DFT results

Formula  Space group  Method  Remark  Result  expt.
Gd4N2Se3  C2/m, monoclinic  PBE  -  site magnetic moment (max.) 6.76 Bohr magnetons; net magnetization 0.00 T; energy of the lowest non-ferromagnetic order relative to the ferromagnetic state -8 meV per magnetic atom  -
Ba2CoGe2O7  P-421m  r2SCAN  the magnetic order is undecided  site magnetic moment (max.) 2.46 Bohr magnetons; net magnetization 0.00 T; energy of the lowest non-ferromagnetic order relative to the ferromagnetic state -5 meV per magnetic atom  ordered moment 2.7 μB (melilite type, orthorhombic Cmm2 description, single crystal, for Co, 4 K, spherical neutron polarimetry), saturation moment per atom 0.275 μB (in a saturating field, in the basal plane, 4 K, magnetization)
Hg3CrO2F6  R-3m  r2SCAN+U+rVV10  the magnetic order is undecided  site magnetic moment (max.) 1.73 Bohr magnetons; net magnetization 0.14 T; energy of the lowest non-ferromagnetic order relative to the ferromagnetic state 3 meV per magnetic atom  -
trirutile-type LiV2F6  -  r2SCAN  -  site magnetic moment (max.) 1.91 Bohr magnetons; net magnetization 0.58 T; unsigned degree of spin polarisation at E_F 100 %; energy of the lowest non-ferromagnetic order relative to the ferromagnetic state 14 meV per magnetic atom  -
Li3Mn2GeP  P4mm, tetragonal  r2SCAN  -  site magnetic moment (max.) 3.80 Bohr magnetons; net magnetization 0.00 T; energy of the lowest non-ferromagnetic order relative to the ferromagnetic state -355 meV per magnetic atom  -
Cr2Al  I4/mmm, tetragonal  r2SCAN  -  site magnetic moment (max.) 2.38 Bohr magnetons; net magnetization 0.00 T; unsigned degree of spin polarisation at E_F 0.0 %; energy of the lowest non-ferromagnetic order relative to the ferromagnetic state -279 meV per magnetic atom  ordered moment 0.9 μB (for Cr, neutron diffraction)
Mn2NiH6  Immm, orthorhombic  r2SCAN  -  site magnetic moment (max.) 2.69 Bohr magnetons; net magnetization 1.28 T; unsigned degree of spin polarisation at E_F 76 %; energy of the lowest non-ferromagnetic order relative to the ferromagnetic state 112 meV per magnetic atom  -
K2Fe4O7  P-31m, trigonal  r2SCAN+rVV10  -  site magnetic moment (max.) 3.84 Bohr magnetons; net magnetization 0.00 T; energy of the lowest non-ferromagnetic order relative to the ferromagnetic state -401 meV per magnetic atom  -
NaPb2PdF11  Cm  r2SCAN  -  site magnetic moment (max.) 1.34 Bohr magnetons; net magnetization 0.00 T; energy of the lowest non-ferromagnetic order relative to the ferromagnetic state -40 meV per magnetic atom  -
L12 TiCo3  -  PBEsol  the magnetic order is undecided  site magnetic moment (max.) 0.25 Bohr magnetons; net magnetization 0.17 T; unsigned degree of spin polarisation at E_F 33 %; energy of the lowest non-ferromagnetic order relative to the ferromagnetic state 1 meV per magnetic atom  -
Rb2FeCl4  I4/mmm  r2SCAN+U  -  site magnetic moment (max.) 3.60 Bohr magnetons; net magnetization 0.00 T; energy of the lowest non-ferromagnetic order relative to the ferromagnetic state -39 meV per magnetic atom  -
LiCr7O8  Immm  r2SCAN+U  the magnetic order is undecided  site magnetic moment (max.) 2.93 Bohr magnetons; net magnetization 0.19 T; unsigned degree of spin polarisation at E_F 41 %; energy of the lowest non-ferromagnetic order relative to the ferromagnetic state -145 meV per magnetic atom  -